Calculated properties

When unstrained Ba4Ta2O9 (P63/m) is measured, the volume is 17.83 Å³/atom (diffraction). At the DFT (PBEsol) level, 6H-Ba4Ta2O9 (No. 176) (-1.2% biaxial strain in the (0001) plane) shows a volume of 17.2 Å³ per atom.
When Nb5Te4 (I4/m) is measured, the volume is 21.63 Å³/atom (diffraction). At the MACE-MPA-0 (machine-learned potential) level, tetragonal Nb5Te4 (No. 87) shows a volume of 21.7 Å³ per atom.
According to DFT (PBEsol), PdCo2 (P63/mmc) has a volume of 12.2 Å³ per atom.
At the GFN1-xTB (tight binding) level, trigonal Ga6SbAs5 (No. 156) shows a volume of 24.9 Å³ per atom.
According to DFT (PBE), LaYO3 (P3m1) (+1.2% biaxial strain in the (0001) plane) has a volume of 15.4 Å³ per atom.
As measured, unstrained SiC (6-layer polytype, P63mc) has a volume of 10.36 Å³/atom (diffraction). At the GFN1-xTB (tight binding) level, 6H-SiC (+0.5% biaxial strain in the (0001) plane) shows a volume of 11.4 Å³ per atom.
According to DFT (PBEsol), rhombohedral Li4TaBiNb2O12 (No. 146) (+1.5% uniaxial strain along [0001]) has a volume of 10.8 Å³ per atom.
At the MACE-MPA-0 (machine-learned potential) level, orthorhombic BaSrRu2O6 (No. 44) shows a volume of 13.0 Å³ per atom.
According to CHGNet 0.3.0 (machine-learned potential), InNbO3 (R32) has a volume of 15.2 Å³ per atom.
According to SevenNet-l3i5 (machine-learned potential), rhombohedral ScGaO3 (No. 155) has a volume of 11.0 Å³ per atom.
According to SevenNet-l3i5 (machine-learned potential), tetragonal W2N (No. 141) has a volume of 12.3 Å³ per atom.
According to MACE-MPA-0 (machine-learned potential), FeCo7 (Cmm2) (-2% uniaxial strain along [010]) has a volume of 10.9 Å³ per atom.